Relaxed structures from a DFT study of interstitial Fe in HfO2 (P21/c)

They can include metastable forms and reference structures, such as a clean host or a free molecule. Learned potentials proposed many of the starting structures, and made any amorphous part.

A periodic cell (FeHf24O48, charge +1, net moment 3 μB), relaxed in DD-RSH-CAM with forces of up to 0.20 eV/Å left:
73
Lattice="5.9776 -5.1817 -5.2301 5.9776 5.1817 -5.2301 3.3847 0 10.4407" pbc="T T T"
O 8.459 0.857 -7.046
Hf 10.152 -0.216 -6.718
Hf 7.276 -2.763 -6.316
Hf 7.295 2.351 -6.338
O 9.002 -1.717 -6.003
O 10.863 1.254 -5.321
O 6.223 -1.256 -5.148
O 11.329 -1.255 -5.105
O 6.219 3.918 -5.096
O 8.085 1.716 -4.466
O 8.035 -3.45 -4.387
Hf 9.811 2.761 -4.153
Hf 9.792 -2.353 -4.131
Hf 6.935 0.215 -3.751
Hf 12.015 0.204 -3.697
Hf 6.714 -4.979 -3.575
O 8.628 -0.859 -3.423
O 5.367 1.33 -2.772
O 5.239 -3.819 -2.677
O 10.446 1.329 -2.733
O 5.87 -1.364 -2.562
O 10.906 -1.339 -2.501
O 5.742 3.85 -2.467
O 7.595 -4.325 -1.797
O 2.582 0.922 -1.835
O 7.623 0.868 -1.834
O 12.745 0.874 -1.822
Hf 4.395 -0.204 -1.663
Hf 9.34 -0.211 -1.527
Hf 14.45 -0.214 -1.532
Hf 6.46 -2.801 -1.065
Hf 6.472 2.383 -1.084
O 3.074 -1.733 -0.851
O 8.178 -1.727 -0.807
O 8.168 3.471 -0.801
O 4.89 1.262 -0.143
O 9.999 1.259 -0.132
Fe 2.566 -0.001 -0.004
O 5.392 -1.27 0.073
O 10.473 -1.261 0.104
O 7.2 -3.469 0.8
O 7.194 1.721 0.782
O 12.293 1.725 0.779
Hf 8.911 -2.379 1.075
Hf 8.911 2.806 1.075
Hf 6.022 0.212 1.504
Hf 11.131 0.209 1.499
O 2.549 -0.923 1.826
O 7.726 -0.875 1.794
O 12.848 -0.87 1.806
O 7.746 4.303 1.821
O 9.592 -3.849 2.507
O 4.436 1.322 2.475
O 9.565 1.337 2.473
O 4.902 -1.334 2.695
O 10.026 -1.331 2.705
O 10.057 3.858 2.727
O 6.748 0.877 3.381
Hf 3.36 -0.209 3.695
Hf 8.457 -0.206 3.669
Hf 5.583 -2.804 4.127
Hf 5.582 2.375 4.127
O 7.294 -1.714 4.402
O 7.299 3.46 4.42
O 9.101 -3.913 5.129
O 4.019 1.251 5.101
O 9.142 1.253 5.077
O 4.497 -1.252 5.331
O 6.325 1.709 6.003
Hf 8.034 -2.382 6.267
Hf 8.021 2.797 6.286
Hf 5.156 0.208 6.737
O 6.899 -0.858 7

A periodic cell (FeHf24O48, charge -2, net moment 2 μB), relaxed in HSE06 with forces of up to 0.11 eV/Å left:
73
Lattice="5.9776 -5.1817 -5.2301 5.9776 5.1817 -5.2301 3.3847 0 10.4407" pbc="T T T"
O 8.481 0.86 -7.033
Hf 10.21 -0.26 -6.721
Hf 7.323 -2.86 -6.348
O 9.147 -1.989 -6.296
Hf 7.296 2.371 -6.32
O 10.921 1.343 -5.384
O 11.592 -1.35 -5.219
O 6.221 3.926 -5.161
O 6.206 -1.304 -5.128
O 8.028 -3.443 -4.488
Fe 9.223 0.393 -4.385
Hf 9.778 -2.244 -4.29
O 7.931 1.887 -4.325
Hf 11.909 0.147 -3.754
Hf 6.837 0.141 -3.672
O 8.394 -1.167 -3.182
O 5.332 -3.859 -2.755
O 5.258 1.325 -2.724
O 10.375 1.343 -2.746
O 5.844 3.822 -2.579
O 5.738 -1.359 -2.485
O 10.944 -1.336 -2.471
O 7.637 -4.31 -1.838
O 2.435 0.731 -1.799
O 7.611 0.803 -1.803
O 12.713 0.853 -1.844
Hf 14.425 -0.244 -1.578
Hf 9.325 -0.281 -1.532
Hf 4.226 -0.212 -1.52
Hf 6.466 2.355 -1.154
Hf 6.472 -2.816 -1.102
O 8.248 3.403 -0.889
O 3.066 -1.757 -0.826
O 8.139 -1.706 -0.7
O 4.909 1.241 -0.131
O 10.008 1.219 -0.123
O 10.469 -1.293 0.12
O 5.381 -1.222 0.104
O 7.198 -3.51 0.794
O 7.241 1.669 0.759
O 12.291 1.707 0.783
Hf 8.912 2.783 1.047
Hf 8.874 -2.398 1.103
Hf 3.814 -2.301 1.08
Hf 0.898 0.229 1.49
Hf 11.13 0.187 1.514
Hf 6.011 0.251 1.508
O 7.714 -0.899 1.839
O 12.848 -0.87 1.753
O 2.662 -0.774 1.761
O 7.726 4.254 1.787
O 9.555 -3.88 2.476
O 9.557 1.308 2.478
O 4.486 1.354 2.495
O 10.044 -1.351 2.725
O 4.943 -1.334 2.72
O 10.039 3.808 2.692
O 6.78 0.877 3.409
Hf 3.376 -0.198 3.667
Hf 8.474 -0.239 3.696
Hf 5.574 -2.835 4.117
Hf 5.572 2.358 4.124
O 7.284 -1.744 4.402
O 7.298 3.439 4.41
O 9.088 -3.958 5.074
O 4.009 1.238 5.101
O 9.123 1.231 5.084
O 4.516 -1.273 5.325
O 6.318 1.703 6.034
Hf 8.038 -2.406 6.295
Hf 8.05 2.805 6.303
Hf 5.156 0.181 6.727
O 6.874 -0.885 6.995

A periodic cell (FeHf24O48, charge -2), relaxed in DD-RSH-CAM with forces of up to 0.14 eV/Å left:
73
Lattice="5.9776 -5.1817 -5.2301 5.9776 5.1817 -5.2301 3.3847 0 10.4407" pbc="T T T"
O 8.555 0.935 -7.162
Hf 10.187 -0.258 -6.782
Hf 7.32 -2.844 -6.339
Hf 7.328 2.325 -6.283
O 9.121 -1.937 -6.219
O 10.834 1.281 -5.35
O 6.162 -1.369 -5.163
O 11.524 -1.352 -5.207
O 6.212 3.925 -5.145
O 8.054 -3.481 -4.489
Hf 9.819 -2.344 -4.255
Fe 9.274 0.367 -4.315
O 7.969 1.942 -4.314
Hf 11.947 0.144 -3.724
Hf 6.847 0.157 -3.732
O 8.471 -1.137 -3.285
O 5.334 -3.87 -2.751
O 5.252 1.342 -2.708
O 10.397 1.376 -2.748
O 5.825 3.829 -2.567
O 5.733 -1.379 -2.481
O 10.947 -1.35 -2.459
O 12.733 0.86 -1.855
O 7.622 -4.303 -1.829
O 2.458 0.769 -1.82
O 7.61 0.802 -1.8
Hf 14.441 -0.253 -1.56
Hf 9.312 -0.277 -1.544
Hf 4.234 -0.212 -1.545
Hf 6.472 2.354 -1.15
Hf 6.433 -2.83 -1.084
O 8.225 3.424 -0.86
O 3.07 -1.722 -0.794
O 8.127 -1.731 -0.746
O 4.92 1.225 -0.124
O 10.009 1.219 -0.136
O 10.44 -1.297 0.108
O 5.385 -1.244 0.115
O 12.306 1.689 0.727
O 7.181 -3.504 0.781
O 7.234 1.678 0.761
Hf 8.876 -2.405 1.086
Hf 3.803 -2.248 1.102
Hf 8.918 2.774 1.061
Hf 0.891 0.224 1.495
Hf 6.037 0.234 1.517
Hf 11.133 0.196 1.486
O 7.724 -0.905 1.83
O 12.831 -0.897 1.757
O 2.656 -0.759 1.795
O 7.738 4.245 1.802
O 9.557 -3.879 2.474
O 9.567 1.288 2.473
O 4.487 1.353 2.479
O 4.931 -1.302 2.731
O 10.046 -1.35 2.709
O 10.038 3.793 2.716
O 6.785 0.88 3.391
Hf 3.356 -0.191 3.69
Hf 8.493 -0.237 3.699
Hf 5.585 -2.827 4.113
Hf 5.585 2.358 4.131
O 7.259 -1.71 4.407
O 7.284 3.454 4.421
O 9.111 -3.965 5.077
O 4.013 1.239 5.097
O 9.062 1.282 5.079
O 4.499 -1.279 5.333
O 6.311 1.693 6.022
Hf 8.033 -2.397 6.291
Hf 8.05 2.789 6.3
Hf 5.151 0.177 6.742
O 6.854 -0.897 7.014

A periodic cell (FeHf24O48, charge -2, net moment 2 μB), relaxed in DD-RSH-CAM with forces of up to 0.14 eV/Å left:
73
Lattice="5.9776 -5.1817 -5.2301 5.9776 5.1817 -5.2301 3.3847 0 10.4407" pbc="T T T"
O 8.508 0.892 -7.062
Hf 10.203 -0.272 -6.737
Hf 7.327 -2.857 -6.346
O 9.158 -2.004 -6.296
Hf 7.303 2.368 -6.31
O 10.921 1.345 -5.388
O 11.595 -1.361 -5.227
O 6.212 3.922 -5.157
O 6.162 -1.322 -5.122
O 8.029 -3.439 -4.488
Fe 9.254 0.394 -4.395
Hf 9.782 -2.254 -4.294
O 7.955 1.898 -4.325
Hf 11.922 0.138 -3.757
Hf 6.803 0.122 -3.686
O 8.418 -1.135 -3.175
O 5.342 -3.869 -2.765
O 10.379 1.349 -2.761
O 5.25 1.33 -2.726
O 5.841 3.822 -2.584
O 5.724 -1.372 -2.479
O 10.932 -1.334 -2.458
O 12.721 0.862 -1.86
O 7.639 -4.298 -1.845
O 2.442 0.743 -1.81
O 7.616 0.813 -1.83
Hf 14.423 -0.244 -1.575
Hf 9.315 -0.281 -1.511
Hf 4.225 -0.208 -1.523
Hf 6.471 2.354 -1.157
Hf 6.47 -2.819 -1.1
O 8.243 3.415 -0.874
O 3.058 -1.73 -0.805
O 8.128 -1.702 -0.687
O 4.922 1.24 -0.132
O 10.014 1.222 -0.128
O 10.458 -1.297 0.131
O 5.373 -1.214 0.111
O 7.252 1.657 0.743
O 7.206 -3.521 0.78
O 12.296 1.683 0.755
Hf 8.911 2.778 1.049
Hf 8.868 -2.404 1.107
Hf 3.812 -2.266 1.088
Hf 0.899 0.228 1.487
Hf 11.131 0.187 1.516
Hf 6.022 0.255 1.51
O 12.836 -0.887 1.764
O 2.658 -0.763 1.781
O 7.723 4.235 1.803
O 7.709 -0.91 1.853
O 9.564 -3.883 2.472
O 9.57 1.304 2.478
O 4.5 1.352 2.494
O 4.932 -1.322 2.727
O 10.036 -1.349 2.733
O 10.031 3.805 2.703
O 6.791 0.89 3.396
Hf 3.37 -0.191 3.677
Hf 8.468 -0.239 3.698
Hf 5.574 -2.836 4.108
Hf 5.576 2.36 4.127
O 7.263 -1.734 4.413
O 7.289 3.452 4.424
O 9.099 -3.96 5.068
O 4.019 1.242 5.099
O 9.123 1.234 5.079
O 4.506 -1.276 5.333
O 6.327 1.684 6.019
Hf 8.022 -2.421 6.294
Hf 8.048 2.801 6.3
Hf 5.159 0.177 6.729
O 6.862 -0.905 7.011
